Calculated properties

Ti5Sb in Cmmm, no. 65 by r2SCAN+SOC (remark: doubtful: it includes the strain energy of another functional's geometry) -> formation energy per atom -0.27 eV per atom
Ge4SSe3 in P21/m, sheet, 1 layer by r2SCAN+rVV10 (remark: doubtful: it relaxed to a cell whose proportions differ from the given one's by over 8%) -> formation energy per atom -0.11 eV per atom
Pb3SeTe2 in P4/nmm by r2SCAN+rVV10 (remark: doubtful: it includes the strain energy of another functional's geometry) -> formation energy per atom -0.55 eV per atom
Sc8MnFeCu6 in Fmmm, no. 69 by GGA-PBEsol -> formation energy per atom -0.20 eV per atom
CoSe2 in P-3m1 by TM (remark: doubtful: it includes the strain energy of another functional's geometry) -> formation energy per atom -0.34 eV per atom; vs measured: CoSe2 (Pa-3): formation enthalpy -105.5 kJ/mol (298.15 K, selected mean of calorimetric and electrochemical cell values)
MnNb2S6 in C2/m by r2SCAN+rVV10 (remark: not the ground state) -> formation energy per atom -1.11 eV per atom
ZrTiV2Mo4N8 in C2/m, no. 12 by r2SCAN meta-GGA -> formation energy per atom -0.94 eV per atom
MgYCoCu3 in R3m by DFT-LDA (remark: doubtful: it includes the strain energy of another functional's geometry) -> formation energy per atom -0.19 eV per atom
RbIO2F2 in Pca21, no. 29 by SevenNet-0 (machine-learned potential) -> formation energy per atom -1.53 eV per atom; vs measured: formation enthalpy -875.3 kJ/mol (298 K, solution calorimetry)
Ge4Sn4SeSTe6 in I4mm, no. 107 by GGA-PBEsol -> formation energy per atom -0.20 eV per atom
Ba2Ca7 in P-31m by r2SCAN+D3(BJ) (remark: doubtful: it includes the strain energy of another functional's geometry) -> formation energy per atom 0.04 eV per atom
MnCu4In in P63mc, no. 186 by PET-OMat-S (machine-learned potential) -> formation energy per atom 0.05 eV per atom
Y2Ir6AlB3 in P-6m2, no. 187 by r2SCAN meta-GGA -> formation energy per atom -0.74 eV per atom
Ta6WC7 in C2/m, no. 12 by r2SCAN meta-GGA -> formation energy per atom -0.60 eV per atom
Ta4GaTe4S4 in F-43m, no. 216 by MS1 -> formation energy per atom -0.68 eV per atom
La6NSe3S2 in C2/m, no. 12 by r2SCAN meta-GGA -> formation energy per atom -2.19 eV per atom
RhNi4 in I4/mmm, no. 139 by r2SCAN+rVV10 (remark: doubtful: it includes the strain energy of another functional's geometry) -> formation energy per atom 0.03 eV per atom
SrLaCu2Sb2 in P-3m1, no. 164 by HSE06 hybrid DFT (remark: doubtful: it includes the strain energy of another functional's geometry) -> formation energy per atom -0.91 eV per atom
Ni2Ge3O8 in C2/m, no. 12 by DFT-LDA (remark: doubtful: it includes the strain energy of another functional's geometry) -> formation energy per atom -1.52 eV per atom
ordered Si2Se0.5S0.5 in P-1, no. 2 by BEEF-vdW -> formation energy per atom -0.22 eV per atom
Ta5Ru3 in P4/mmm, no. 123 by r2SCAN meta-GGA -> formation energy per atom -0.31 eV per atom
AgGaSe2O8 in C2/m, no. 12 by r2SCAN meta-GGA -> formation energy per atom -0.92 eV per atom
CuBSSe in I212121 by PET-OMat-S (machine-learned potential) -> formation energy per atom -0.22 eV per atom
NbTi5C6 in C2/m, no. 12 by r2SCAN meta-GGA -> formation energy per atom -1.01 eV per atom